Simulation summary

With DFT-r2SCAN, we obtain for a 2D form of ordered Mo$_{0.5}$W$_{0.5}$S$_{2}$ in C2/m (thickness 1 layer) (remark: doubtful: it includes the strain energy of another functional's geometry) an energy of formation of -0.96 eV/atom.
Calculations on RbPb2AsBr2 in P-6m2 with DFT-PBEsol yield an energy of formation of -0.85 eV/atom.
With PET-OMat-S (machine-learned potential), we obtain for L12 FePd$_{3}$ an energy of formation of -0.11 eV/atom. Measurements on it find a formation enthalpy of -63.99 kJ/mol (high-temperature direct synthesis calorimetry).
With r2SCAN+rVV10, we obtain for Pb3Si5 in R3m (remark: doubtful: it includes the strain energy of another functional's geometry) an energy of formation of 0.37 eV/atom.
With DFT-PBEsol, we obtain for orthorhombic tridymite (SiO$_{2}$) in C222$_{1}$ an energy of formation of -2.88 eV/atom. As measured, SiO2 (alpha quartz, P3121) has a formation enthalpy of -910.94 kJ/mol.
With PET-OMat-S (machine-learned potential), we obtain for Cd$_{12}$Se$_{9}$TeS$_{2}$ in Cm an energy of formation of -0.61 eV/atom.
With PBE+D3, we obtain for BiSbSeTe$_{2}$ in C2/m (remark: doubtful: it includes the strain energy of another functional's geometry) an energy of formation of -0.25 eV/atom.
Calculations on ScInGa2Al4P8 in Pm with DFT-r2SCAN yield an energy of formation of -0.66 eV/atom.
Calculations on a sheet of Sb4Se3Te3 in C2/m (1 layer) with SCAN (remark: doubtful: it includes the strain energy of another functional's geometry) yield an energy of formation of -0.14 eV/atom.
With DFT (LDA), we obtain for ordered CdSe$_{0.5}$Te$_{0.125}$S$_{0.375}$ in R3m (remark: doubtful: it includes the strain energy of another functional's geometry) an energy of formation of -0.52 eV/atom.
With DFT-PBE, we obtain for NbP in I4$_{1}$md (remark: doubtful: it includes the strain energy of another functional's geometry) an energy of formation of -1.02 eV/atom.
With PBE+D3, we obtain for CuBi in P63/mmc an energy of formation of 0.14 eV/atom.
With PW91, we obtain for Ti$_{2}$NiSn in Ama2 (remark: doubtful: it includes the strain energy of another functional's geometry) an energy of formation of -0.24 eV/atom.
Calculations on Ag$_{3}$Ir in Pm$\bar{3}$m with DFT-r2SCAN (remark: doubtful: it includes the strain energy of another functional's geometry) yield an energy of formation of 0.42 eV/atom.
Calculations on SiC$_{3}$ in C2 with DFT-PBE yield an energy of formation of 0.89 eV/atom.
Calculations on Cs$_{2}$LiGaCl$_{6}$ in R$\bar{3}$m with r2SCAN+D3(BJ) (remark: doubtful: it includes the strain energy of another functional's geometry) yield an energy of formation of -1.97 eV/atom.
With PBE+D3, we obtain for α-LiBO$_{2}$ (remark: doubtful: it includes the strain energy of another functional's geometry) an energy of formation of -2.46 eV/atom. In experiments on it, the formation enthalpy is -1019.2 kJ/mol (298.15 K).
Calculations on Pb3Sn3S5Se in Cm with r2SCAN+rVV10 (remark: doubtful: it includes the strain energy of another functional's geometry) yield an energy of formation of -0.60 eV/atom.
Calculations on Y$_{3}$InP$_{4}$ in Pm$\bar{3}$m with SevenNet-0 (machine-learned potential) yield an energy of formation of -1.25 eV/atom.
With DFT-r2SCAN, we obtain for BaGeO3 in P212121 (remark: doubtful: it includes the strain energy of another functional's geometry) an energy of formation of -2.52 eV/atom.
Calculations on ordered TiMo$_{0.5}$W$_{0.5}$Ge$_{2}$Si$_{2}$ in C2 with DFT-r2SCAN yield an energy of formation of -0.26 eV/atom.
Calculations on Al4GaInP4As2 in C2 with SCAN (remark: doubtful: it includes the strain energy of another functional's geometry) yield an energy of formation of -0.59 eV/atom.
Calculations on ZrN in P6$_{3}$/mmc with PET-OMat-S (machine-learned potential) yield an energy of formation of -1.77 eV/atom. In the lab, ZrN (Fm-3m) shows a formation enthalpy of -87 kcal/mol, or -1.89 eV/atom (298 K).
With PET-OMat-S (machine-learned potential), we obtain for ordered Na$_{0.75}$Li$_{0.25}$Cl in P$\bar{4}$3m an energy of formation of -1.90 eV/atom.